Calculated properties

Y23Ir20 (R-3m, no. 166) / r²SCAN / atomic volume 21 Å³ per atom
LuAl23B48 (P6/mmm, no. 191) / r²SCAN / atomic volume 9 Å³ per atom
CuNbO3 (R3c, no. 161) / r2SCANh / atomic volume 11 Å³ per atom [expt.: CuNbO3 (C2/m): volume = 13.54 Å³/atom (diffraction)]
CsBaH3 (Pnma) / r²SCAN / atomic volume 27 Å³ per atom
Sr2SnGe3(PO4)6 (P-1, no. 2) / r2SCANh / atomic volume 12 Å³ per atom
Ge2Si5H2 (Pm, no. 6) / r2SCAN+D4 / atomic volume 23 Å³ per atom
Hf2Te (C2/m, no. 12) / r²SCAN / atomic volume 27 Å³ per atom
CaLa2O3(CO3) (P-62m, no. 189) / r²SCAN / atomic volume 15 Å³ per atom
NaHg2AlTe4 (I-42m, no. 121) / r2SCAN+rVV10 / atomic volume 34 Å³ per atom
W3MoC4 (Imm2) / r²SCAN / atomic volume 10 Å³ per atom
ZrTi5N6 (C2/m, no. 12) / r²SCAN / atomic volume 10 Å³ per atom
AgBe2GaTe4 (I-42m, no. 121) / HSE06+D3 / atomic volume 25 Å³ per atom